## Mn4AuZnN2 [Amm2]
r²SCAN results
largest spin moment within a sphere: 3.33 μB
best other order less best altermagnet: -188 meV per magnetic atom

## Br4GaKZn [P21/m, No. 11]
r²SCAN+rVV10 results
electron density of states mass: 1.7 m_e
effective density of conduction states at 300 K: 5.3e+19 per cm³
distance to the next conduction band: 0.17 eV
hole mass: 1.7 m_e
hole density of states mass: 2.4 m_e
effective density of valence states at 300 K: 9.2e+19 per cm³

## Ni5Zn4Ga [P4/mmm]
r²SCAN results
bulk modulus: 171 GPa

## Cu2In9Y3 [Immm, No. 71]
r²SCAN results
permittivity at 633 nm (ε1): -5.2
permittivity at 633 nm (ε2): 26

## CdNiO6Te2 [P1, No. 1]
HSE06 results
sizes of the largest moments within atomic spheres (Ni): 1.72 μB

## O5Pd2Pr2 [P42/m, No. 84]
r²SCAN results
electron mass (in the ab plane): 1.7 m_e
electron mass (along c): 1.2 m_e

## AgMgZn [P-6m2, No. 187]
r²SCAN results
interband ε2 (3 eV): 8.9
interband ε2 (5 eV): 1.8

## MgPdSrZn2 [Imm2, No. 44]
r²SCAN results
remark: metallic, and in good metals electrons carry most of the heat
bulk over shear modulus: 2.67
longitudinal sound speed: 3.86 km/s
transverse sound speed: 1.93 km/s
mean sound speed: 2.16 km/s
Debye temperature: 232 K
minimum lattice thermal conductivity: 0.56 W/(m K)

## Mg2RhTe [Cmcm, No. 63]
r²SCAN results
electrons per atom (filled shells, Rh 4d): 8.8
band centre from the Fermi level (filled shells, Rh 4d): -2.65 eV
electrons per atom (filled shells, Te 5s): 1.8
band centre from the Fermi level (filled shells, Te 5s): -12.68 eV
electrons per atom (filled shells, Te 5p): 4.9
band centre from the Fermi level (filled shells, Te 5p): -4.37 eV

## Cs2F8PaTl [I-4m2, No. 119]
r²SCAN results
electrons per atom (filled shells, Pa 6d): 1.3
band centre from the valence band top (filled shells, Pa 6d): -3.18 eV
electrons per atom (filled shells, Pa 5f): 1.3
band centre from the valence band top (filled shells, Pa 5f): -2.08 eV
electrons per atom (filled shells, F 2p): 5.5
band centre from the valence band top (filled shells, F 2p): -1.93 eV

## O6SrTeTi [P-31c, No. 163]
r²SCAN results
quadrupole coupling size (Ti): 9.87 MHz
highest NQR line (Ti): 2.12 MHz
field gradient Vzz (Te): 0.70 ×10²¹ V/m²
field gradient's asymmetry (Te): 0.00
field gradient Vzz (O): 9.05 ×10²¹ V/m²
field gradient's asymmetry (O): 0.20

## C8H8B2F4 [P21/c, No. 14]
r²SCAN+rVV10 results
volume: 9.3 Å³ per atom
observed: volume = 10.03 Å³/atom (150 K, diffraction)

## Se4VW [P-6m2, No. 187]
r²SCAN+rVV10 results
shear modulus: 30.9 GPa
Young's modulus: 76.1 GPa
Poisson ratio: 0.23
density: 7.40 g/cm³
hydrostatic bulk modulus: 36.7 GPa
universal anisotropy index: 4.5

## Al3Cu2HfNiZr2 [Amm2, No. 38]
r²SCAN results
elastic constant (C11): 195 GPa
elastic constant (C12): 112 GPa
elastic constant (C13): 109 GPa
elastic constant (C22): 231 GPa
elastic constant (C23): 82.6 GPa
elastic constant (C33): 231 GPa

## Ni12Sb3Si [P4/mmm, No. 123]
r²SCAN results
electrons per atom (filled shells, Ni 3d): 8.9
band centre from the Fermi level (filled shells, Ni 3d): -2.14 eV
electrons per atom (filled shells, Si 3p): 3.0
band centre from the Fermi level (filled shells, Si 3p): -5.12 eV
electrons per atom (filled shells, Sb 5s): 1.6
band centre from the Fermi level (filled shells, Sb 5s): -11.16 eV

## Ge2IrNi9 [P4/mmm, No. 123]
r²SCAN results
nearest neighbours (Ni–Ge): 2.49 Å
nearest neighbours (Ni–Ni): 2.50 Å
nearest neighbours (Ni–Ir): 2.52 Å

## C13H15NO2 [P-1]
r²SCAN+rVV10 results
elastic constant (C24): 0.3 GPa
elastic constant (C25): -1.0 GPa
elastic constant (C26): 2.2 GPa
elastic constant (C34): -9.7 GPa
elastic constant (C35): 6.9 GPa
elastic constant (C36): -4.6 GPa

## Rb2OsO2Br4 [I4/mmm]
r²SCAN+rVV10 results
mean electron mass: 0.94 electron masses

## Ba5Ga2Zn5 [C2/m, No. 12]
r²SCAN results
states at the Fermi level per eV per atom of its element (Ba 5d): 0.79
states at the Fermi level per eV per atom of its element (Zn 3d): 0.006
states at the Fermi level per eV per atom of its element (Ga 4s): 0.028
states at the Fermi level per eV per atom of its element (Ga 4p): 0.87

## ordered MgIn0.5Ga0.5 [P4/mmm, No. 123]
r²SCAN results
field gradient Vzz (Mg): 0.16 ×10²¹ V/m²
field gradient's asymmetry (Mg): 0.00
quadrupole coupling size (Mg): 0.752 MHz
highest NQR line (Mg): 0.226 MHz
field gradient Vzz (In): -2.59 ×10²¹ V/m²
field gradient's asymmetry (In): 0.00

## C10H18O2 [C2, No. 5]
r²SCAN+rVV10 shifted to the HSE06 gap results
refractive index at 589 nm (at 12° from a): 1.59
refractive index at 589 nm (along b): 1.61
refractive index at 589 nm (at 17° from c): 1.68

## Hf4InN3 [P63/mmc, No. 194]
r²SCAN results
remark: metallic, and in good metals electrons carry most of the heat
bulk over shear modulus: 1.62
longitudinal sound speed: 5.31 km/s
transverse sound speed: 3.09 km/s
mean sound speed: 3.43 km/s
Debye temperature: 422 K
minimum lattice thermal conductivity: 1.1 W/(m K)

## HfTi3C2As2 [P3m1]
r²SCAN results
permittivity at 633 nm (ε1): 6.5
permittivity at 633 nm (ε2): 17

## CaGa4Zn2 [C2/m, No. 12]
r²SCAN results
nearest neighbours (Zn–Zn): 2.42 Å
nearest neighbours (Ga–Ga): 2.54 Å
nearest neighbours (Ca–Ga): 3.14 Å